In3GaSe4 (P3m1), -1% uniaxial strain along [11-20] | PBE+D3(BJ) | average lateral strain 0.242 %
Ca3ZrSn2O9 (Cmmm, No. 65) | DFT-PBE (remark: doubtful) | direction-averaged hole mass mh (harmonic mean) 1.221 mₑ
ScVB4 (Pmmm, No. 47) | MACE-MPA-0 (machine-learned potential) (remark: without LO-TO splitting) | highest Γ-point phonon frequency 911 cm-1
α-titanium (P63/mmc, No. 194), under uniaxial strain of +0.75% in the [0001] direction | DFT-PBE | DOS within ~0.2 eV of EF 1.113 states/eV per atom | ⟨vF⟩ 2.668 10⁵ m/s | strain energy per atom 0.417 meV per atom | σ_uniaxial (tensile > 0) 1.100 GPa
Pb2HfTiO6 (R3m, No. 160) | rSCAN | direction-averaged hole mass mh (harmonic mean) 0.644 mₑ | relative energy vs. the Pmm2 polymorph 2.19 meV per atom
K2ZnZrO4 (F-43m, No. 216) | MACE-MPA-0 (machine-learned potential) | average volume per atom 22.8 Å3/atom
Rb2CaZnF6 (P4/mmm) | DFT (LDA) | single-crystal elastic constant C33 164.2 GPa | single-crystal elastic constant C44 30.46 GPa
Ru3Sn2 (R-3m, No. 166) | DFT-PBEsol | average volume per atom 17.4 Å3/atom
HfTiZr2O8 (P-42m, No. 111), under uniaxial strain of +3% in the [001] direction | hybrid DFT (HSE06) | theoretical Eg^dir 5.119 eV
rutile TiO2 (P42/mnm), -2.4% uniaxial strain along [001] | PBE+D3(BJ)-ATM | average volume per atom 10.4 Å3/atom [expt.: unstrained TiO2 (P42/mnm): volume = 10.40 Å³/atom (diffraction)]
GeSiO4 (P-421m, No. 113), using the SnSiO4 cell parameters | DFT-PBE (remark: doubtful) | ε(0) 69.6
Sn6PbSi3 (Cm, No. 8) | SevenNet-l3i5 (machine-learned potential) | average volume per atom 31.6 Å3/atom
Bi2TaSbO8 (Cm, No. 8), (010) biaxial strain, ε = +0.75% | DFT-PBEsol | CBM effective mass 1.02 mₑ
LiAgF2 (P63/mmc, No. 194) | DFT-PBEsol | formation energy -1.93 eV per atom
NaCl-type tin monoarsenide | r2SCAN+rVV10 | average volume per atom 23.5 Å3/atom
ScAlCO (P63mc, No. 186) | hybrid DFT (HSE06) | theoretical band gap Eg 2.25 eV
BiInSeTe2, nanosheet | r2SCAN+D3(BJ) | theoretical Eg^dir 1.180 eV
In2AlAs3 (P3m1) | DFT-PBE | mass density 4.850 g/cm3 | mean nearest-neighbour distance 2.574 Å | unit cell dimension a 4.264 Å | c 10.46 Å | mean distance d_avg of the 4 nearest atoms from the As site 2.615 Å
pyrochlore cadmium pyrotantalate, under uniaxial strain of +1% in the [110] direction | DFT-PBEsol | strain energy per atom 0.778 meV per atom | σ_uniaxial (tensile > 0) 2.217 GPa
Sc2Ge2Te5 (P-3m1, No. 164), (0001) biaxial strain, ε = +3% | DFT (LDA) | direction-averaged hole mass mh (harmonic mean) 0.385 mₑ
RuNi2Cu (P-6m2) | PET-OMat-S (machine-learned potential) | G_VRH 79.18 GPa | Hill Young's modulus EH 209.1 GPa | single-crystal elastic constant C11 309.8 GPa | single-crystal elastic constant C12 145.0 GPa | single-crystal elastic constant C13 130.3 GPa | single-crystal elastic constant C33 313.0 GPa
Pb3S2Se (I4/mmm, No. 139), (001) biaxial strain, ε = +1.6% | DFT-PBE | direction-averaged hole mass mh (harmonic mean) 0.160 mₑ | strain energy per atom 5.307 meV per atom | average in-plane normal stress (+ tensile, − compressive) 1.879 GPa
RuFe2Pt (P4/mmm, No. 123) | DFT-PBEsol | DOS within ~0.4 eV of EF 1.045 states/eV per atom | maximum atom-resolved spin moment 2.509 μ_B
SnPtS4, nanosheet, +1% uniaxial strain along the shortest lattice vector | DFT (LDA) | direction-averaged hole mass mh (harmonic mean) 0.466 mₑ
SnPb4SeTe4 (R3m, No. 160) | PET-OMAD-S (machine-learned potential) | average volume per atom 31.9 Å3/atom
PtTe2, sheet | DFT-PBE (remark: without LO-TO splitting) | highest Γ-point phonon frequency 175 cm-1
TaNbSe2S2I4, nanosheet | DFT (LDA) | EA 3.95 eV
HgPb (P-6m2, No. 187) | PBE+D3(BJ)+SOC | average volume per atom 27.3 Å3/atom
tungsten(IV) oxide (P21/c, No. 14) | DFT-PBE | mean distance d_avg of the 7 nearest atoms from the W site 2.086 Å
NiMoAl10 (P312, No. 149), (0001) biaxial strain, ε = -1% | EAM (force field) | average volume per atom 16.2 Å3/atom
KBiGe2O6 (I-42m, No. 121), using the KBiHf2O6 cell parameters | DFT-PBEsol | direction-averaged hole mass mh (harmonic mean) 1.509 mₑ
MoW2N3 (P-62c, No. 190) | vdW-DF (remark: doubtful: the cell's symmetry or starting geometry may have kept it from a lower structure) | DOS within ~0.4 eV of EF 0.548 states/eV per atom